When cubic V$_{7}$Ge [No. 200] is calculated with DFT-PBEsol, the volume per atom is 13 Å³ per atom.

When trigonal Ga$_{3}$BP$_{3}$Sb [No. 156] is calculated with N12, the volume per atom is 19 Å³ per atom.

When monoclinic zinc molybdenum oxide (ZnMoO$_{4}$) [No. 13] is calculated with DFT-r2SCAN, the volume per atom is 11 Å³ per atom. As measured, ZnMoO4 (P-1) has a volume of 14.27 Å³/atom (diffraction).

When orthorhombic KCuO [No. 63] is calculated with DFT-r2SCAN, the volume per atom is 21 Å³ per atom. As measured, KCuO (I-4m2) has a volume of 19.82 Å³/atom (diffraction).

We ran PET-OMAD-S (machine-learned potential) on rhombohedral GeSi$_{3}$ [No. 148] and found that its volume per atom is 19 Å³ per atom.

We ran DFT-r2SCAN on In3Al3P2Sb4 [P3m1] and found that its volume per atom is 29 Å³ per atom.

When wurtzite gallium(III) antimonide [No. 186] is calculated with DFT-r2SCAN, the volume per atom is 29 Å³ per atom.

We ran DFT-PBEsol on rhombohedral PbSnSSe [No. 166] ((0001)-plane biaxial strain: -1%) and found that its volume per atom is 26 Å³ per atom.

We ran PBEsol+D3(BJ) on fluorite-type strontium dichloride (uniaxial strain ∥ [110]: -2.4%) and found that its volume per atom is 26 Å³ per atom. Experimentally, unstrained SrCl2 (Fm-3m) has a volume of 28.23 Å³/atom (diffraction).

We ran WC on tetragonal RbNa$_{2}$CuO$_{2}$ [No. 139] and found that its volume per atom is 17 Å³ per atom.

We ran optB88-vdW on monoclinic Ca$_{2}$TeBr$_{2}$ [No. 12] and found that its volume per atom is 32 Å³ per atom.

When In3PAsSb [C2221] is calculated with PBE0+SOC, the volume per atom is 29 Å³ per atom.

When orthorhombic Nb$_{2}$Co$_{3}$NiSi$_{4}$ [No. 21] is calculated with DFT-PBEsol, the volume per atom is 13 Å³ per atom.

We ran SevenNet-0 (machine-learned potential) on cubic RbNa$_{2}$Bi [No. 225] and found that its volume per atom is 33 Å³ per atom.

We ran DFT-HSE06 on HgTe [P3221] and found that its volume per atom is 33 Å³ per atom. Experimentally, HgTe (F-43m) has a volume of 33.85 Å³/atom (diffraction).

We ran DFT-HSE06 on hexagonal LiBaP [No. 194] and found that its volume per atom is 25 Å³ per atom.

We ran DFT-r2SCAN on Bi2O2S [P-3m1] and found that its volume per atom is 18 Å³ per atom.

When tetragonal ZnGa$_{2}$GeN$_{4}$ [No. 121] ((001)-plane biaxial strain: +1.5%) is calculated with PET-MAD-S 1.6+D3(BJ) (machine-learned potential), the volume per atom is 11 Å³ per atom.

When orthorhombic InAl$_{2}$NAs$_{2}$ [No. 44] is calculated with DFT-r2SCAN, the volume per atom is 20 Å³ per atom.

When tetragonal W$_{3}$Mo$_{5}$ [No. 115] is calculated with PET-OMAD-S (machine-learned potential), the volume per atom is 15 Å³ per atom.

We ran r2SCAN+D4 on Mg3BeS4 [R-3m] and found that its volume per atom is 16 Å³ per atom.

When trigonal MoVS$_{2}$Se$_{2}$ [No. 156] (under 3 GPa) is calculated with DFT (LDA), the volume per atom is 17 Å³ per atom.

We ran DFT-r2SCAN on rhombohedral Cd$_{2}$Zn$_{3}$S$_{2}$Te$_{3}$ [No. 160] ((0001)-plane biaxial strain: +0.8%) and found that its volume per atom is 28 Å³ per atom.

When orthorhombic MgInAlO$_{4}$ [No. 74] is calculated with r2SCAN+D3(BJ)-ATM, the volume per atom is 11 Å³ per atom.

When rhombohedral BaTiO3 [R3m] is calculated with DFT-PBEsol, the volume per atom is 13 Å³ per atom. As measured, BaTiO3 (R3m) has a volume of 12.83 Å³/atom (diffraction).

We ran SevenNet-l3i5 (machine-learned potential) on monoclinic LaIn$_{2}$BiTe$_{4}$ [No. 10] ((001)-plane biaxial strain: +3.6%) and found that its volume per atom is 37 Å³ per atom.

We ran DFT-r2SCAN on β-cristobalite SiO2 [I-42d] and found that its volume per atom is 15 Å³ per atom. In experiments on SiO2 (P3221), the volume is 12.56 Å³/atom (diffraction).

We ran DFT-PBEsol on trigonal In$_{5}$AlN$_{3}$P$_{3}$ [No. 156] and found that its volume per atom is 19 Å³ per atom.

We ran DFT-PBEsol on monoclinic Tl$_{2}$TeSeO$_{6}$F$_{2}$ [No. 6] and found that its volume per atom is 17 Å³ per atom.

When orthorhombic W$_{5}$Ag [No. 65] ((001)-plane biaxial strain: -1%) is calculated with BEEF-vdW, the volume per atom is 16 Å³ per atom.

We ran DFT-r2SCAN on trigonal CsNaHgF$_{6}$ [No. 156] (remark: doubtful: two programs disagree under PBEsol) and found that its volume per atom is 19 Å³ per atom.

We ran Stillinger-Weber (force field) on trigonal HgZn$_{3}$STe$_{3}$ [No. 156] ((10$\bar{1}$0)-plane biaxial strain: +2.4%) and found that its volume per atom is 28 Å³ per atom.